Calculated properties

Crystal & Symmetry & System & experimental value & Method & Volume per atom [A^3/atom] \\
\hline
Re3Pt5 & Cmmm & - & - & PBEsol & 14.7 \\
Mg2HgCdTe4 & P3m1 & - & - & SCAN & 34.0 \\
LiH3N3C3Se3Cl & R3m & at 4 GPa & - & PET-OMat-S+D3(BJ) (machine-learned potential) & 15.1 \\
Ag2Ga2STe3 & P1 & P1 order with 58% unlike pairs & - & PBEsol & 27.5 \\
Zr2Si & I4/mcm & - & volume 19.29 Å³/atom (diffraction) & OFR2 & 19.1 \\
TaNiGa2 & P4/mmm & - & - & TM & 14.1 \\
Fe6Co2MnNi & I4mm & I4mm order with 71% unlike pairs & - & PET-OMat-S (machine-learned potential) & 11.4 \\
In5N2Sb3 & Imm2 & at 1 GPa & - & PET-OMat-S (machine-learned potential) & 23.8 \\